We ran r2SCAN+rVV10 on CrMnO4Tl in #11 and found that its atomic volume is 13.5 Å³/atom.

When Mg2ScRuO6 in R3 is calculated with r2SCAN meta-GGA, the atomic volume is 10.7 Å³/atom.

When Ag2RaGeS4 in I222 is calculated with DFT (PBEsol), the atomic volume is 23.8 Å³/atom.

When Cu2SSe2Si in #9 is calculated with HSE06 hybrid DFT, the atomic volume is 19.8 Å³/atom.

We ran r2SCAN+rVV10 on BeHPO4·5H2O in #1 and found that its atomic volume is 9.8 Å³/atom.

We ran r2SCAN+U on silver(I) chromate (Ag2CrO4) in #227 and found that its atomic volume is 13.0 Å³/atom. In experiments on Ag2CrO4 (Pnma), the volume is 13.99 Å³/atom (diffraction).

When ClF3Ti in #176 is calculated with r2SCAN+rVV10, the atomic volume is 16.5 Å³/atom.

We ran DFT (PBE) on InRh2Y2 in #127 and found that its atomic volume is 21.5 Å³/atom.

When Y2HfWO8 in C2 is calculated with r2SCANh, the atomic volume is 12.3 Å³/atom.

When monoclinic Ba2BiO6Sb is calculated with DFT (PBE), the atomic volume is 16.2 Å³/atom. In experiments on Ba2BiO6Sb (C2/m), the volume is 15.54 Å³/atom (diffraction).

When CaCu2Se2 in #164 is calculated with r2SCANh, the atomic volume is 19.6 Å³/atom.

We ran HSE06 hybrid DFT on Li2O4TiZn in #10 and found that its atomic volume is 9.2 Å³/atom.

When Ti2SBr4 in Cm is calculated with r2SCAN+rVV10, the atomic volume is 25.1 Å³/atom.

When Fe3SnZr2 in #166 is calculated with DFT (PBE), the atomic volume is 16.3 Å³/atom.

We ran r2SCAN meta-GGA on KMgPd2H6 in Fm-3m and found that its atomic volume is 9.8 Å³/atom.

When Ca2LaN2 in #194 is calculated with r2SCAN+rVV10, the atomic volume is 22.2 Å³/atom.

When Cs2CdZnCl6 in Fm-3m is calculated with r2SCAN+rVV10, the atomic volume is 26.4 Å³/atom.

We ran r2SCAN meta-GGA on InLi2Mn in #225 and found that its atomic volume is 16.6 Å³/atom.

When Li6O6Os in #148 is calculated with r2SCAN meta-GGA, the atomic volume is 9.3 Å³/atom.

We ran DFT (PBE) on Nb2Rh in I4/mcm and found that its atomic volume is 17.3 Å³/atom.

When cesium aluminate (CsAlO2) in #227 is calculated with r2SCAN+rVV10, the atomic volume is 16.6 Å³/atom. When it is measured, the volume is 16.60 Å³/atom (diffraction).

We ran r2SCAN+rVV10 on RbMn2AlO6 in Cm and found that its atomic volume is 13.9 Å³/atom.

We ran r2SCAN meta-GGA on BaO6Si2Sr in #15 and found that its atomic volume is 14.5 Å³/atom.

We ran r2SCAN meta-GGA on Na3Se4SnTl in #215 and found that its atomic volume is 35.6 Å³/atom.

When B2O6RbTa in #166 is calculated with r2SCAN meta-GGA, the atomic volume is 13.2 Å³/atom.

When As2IrKPt in #119 (non-spin-polarized) is calculated with r2SCAN meta-GGA, the atomic volume is 21.7 Å³/atom.

When B3CoMo4 in #140 is calculated with DFT (PBE), the atomic volume is 11.1 Å³/atom.

We ran r2SCAN+U on Cl6Na2NiV in #146 and found that its atomic volume is 21.4 Å³/atom.

We ran r2SCAN meta-GGA on Co2S3Se in #6 and found that its atomic volume is 15.2 Å³/atom.

We ran r2SCAN meta-GGA on Cs2F5Tl in #63 and found that its atomic volume is 24.1 Å³/atom.

We ran r2SCAN+rVV10 on GePbPo2 in #160 and found that its atomic volume is 32.7 Å³/atom.

We ran DFT (PBE) on NiSiTm in #62 and found that its atomic volume is 16.5 Å³/atom.